Calculated properties

ordered Zn$_{0.5}$Hg$_{0.5}$Te [Cm] | HSE | calculated E$_{gap}$ 0.75 eV
ordered GaP$_{0.5}$As$_{0.5}$, (010) slab, approximately 14 Å in thickness, {11-20}-oriented in the parent hexagonal frame, antimony in place of the outermost arsenic | HISS | calculated E$_{gap}$ 1.35 eV
(11$\bar{2}$0) As3 B1 Ga4 Sb2 surface [R3m], film 6.0 angstroms in thickness | HISS | calculated E$_{gap}$ 0.72 eV
(100) gallium orthotantalate surface [C2/m], film 18.0 angstroms in thickness | HSE03 | calculated E$_{gap}$ 2.99 eV; vs experimental value: bulk GaTaO4 (P2/c): band gap 4.61 eV (powder, diffuse reflectance)
Cu3AgO4 [Fmmm] | GGA-PBEsol | calculated E$_{gap}$ 0.00 eV
(110) Ag2 V3 surface [I4/mmm], film 4.2 angstroms in thickness | GGA-PBEsol | calculated E$_{gap}$ 0.00 eV
(11$\bar{2}$0) As1 I1 Ra2 surface [R$\bar{3}$m], film 4.9 angstroms in thickness | HISS | calculated E$_{gap}$ 1.66 eV
Mo2 S6 W1 [Cm] | GW (G₀W₀@r2SCAN) | calculated E$_{gap}$ 1.34 eV
Cl1 Cu1 I1 [P$\bar{1}$] | r2SCAN+D4+SOC | calculated E$_{gap}$ 0.00 eV
Ba3 Lu2 O6 [I4/mmm] | HISS+SOC | calculated E$_{gap}$ 4.51 eV
ordered AlP$_{0.4}$As$_{0.2}$Sb$_{0.4}$ [Imm2] | TASK | calculated E$_{gap}$ 1.52 eV
(100) Cs2 F5 O1 V1 surface [I4mm], film 12.4 angstroms in thickness | r²SCAN | calculated E$_{gap}$ 3.03 eV
IrRh3 [Pmmm], (110) surface, 10.9 Å film | HSEsol+SOC | calculated E$_{gap}$ 0.00 eV
KIrS2 [R3m] | r2SCAN-L | calculated E$_{gap}$ 1.37 eV
ordered Ga$_{0.4}$Al$_{0.3}$In$_{0.3}$P$_{0.4}$Sb$_{0.6}$ [Cm] | HSE | calculated E$_{gap}$ 0.61 eV
(10$\bar{1}$0) hexagonal triberyllium dinitride surface, film 4.9 angstroms in thickness | r²SCAN | calculated E$_{gap}$ 3.30 eV; vs experimental value: Be3N2 (Ia-3): band gap 3.8 eV (film, ellipsometry)
(001) Ca1 Ge1 Mg1 surface [P4/nmm], film 14.6 angstroms in thickness | LDA (remark: doubtful: the gap is so narrow that the bands may be crossed or inverted) | calculated E$_{gap}$ 0.06 eV
(100) Ag2 Sr1 Zn2 surface [P4/nmm], film 6.7 angstroms in thickness | BEEF-vdW | calculated E$_{gap}$ 0.00 eV
(110) C5 Nb1 Ta2 V2 surface [I4/mmm], film 4.3 angstroms in thickness | r²SCAN | calculated E$_{gap}$ 0.00 eV
Hf6C5O [C2/m] | HSE | calculated E$_{gap}$ 0.00 eV
(010) Ga3 Pd1 Sn1 surface [P2$_1$/m], film 5.8 angstroms in thickness | HSE | calculated E$_{gap}$ 0.00 eV
Al12 Nb1 Ti3 [Im$\bar{3}$m] | r²SCAN | calculated E$_{gap}$ 0.00 eV
V9Mo2 [C2/m], (110) surface, 4.0 Å film | HISS | calculated E$_{gap}$ 0.00 eV
Cu1 Ni4 Rh3 [Cmmm] | PBEsol+DMFT | calculated E$_{gap}$ 0.00 eV